Calculations on Pd3Ag3Sn2 in P4mm (at 10 GPa) with r2SCAN+D3(BJ) yield a cell volume per atom of 16.0 Å³/atom. With GW (G₀W₀@PBE), we obtain for NaSb2NbO6 in P4mm a calculated smallest direct gap of 1.884 eV. Calculations on CrDyO6Te in P-31c with PBE+U yield an a of 5.187 Å and a c of 9.804 Å. With PBEsol, we obtain for NaV2O5 in Pmmn (at 12 GPa) an a of 3.665 Å, a lattice parameter b of 11.25 Å, a c of 3.823 Å, a calculated density of 4.318 g/cc, an average nearest-neighbour interatomic distance of 1.817 Å and a shortest center-to-vertex distance in the V coordination polyhedron of 1.637 Å. Experimentally, NaV2O5 (Pmmn) has a = 3.611 Å (X-ray diffraction, on the paper's own axes). Experimentally, NaV2O5 (α', Pmn21) at ambient pressure has a density of 3.47 g/cm³ (X-ray density from lattice constants).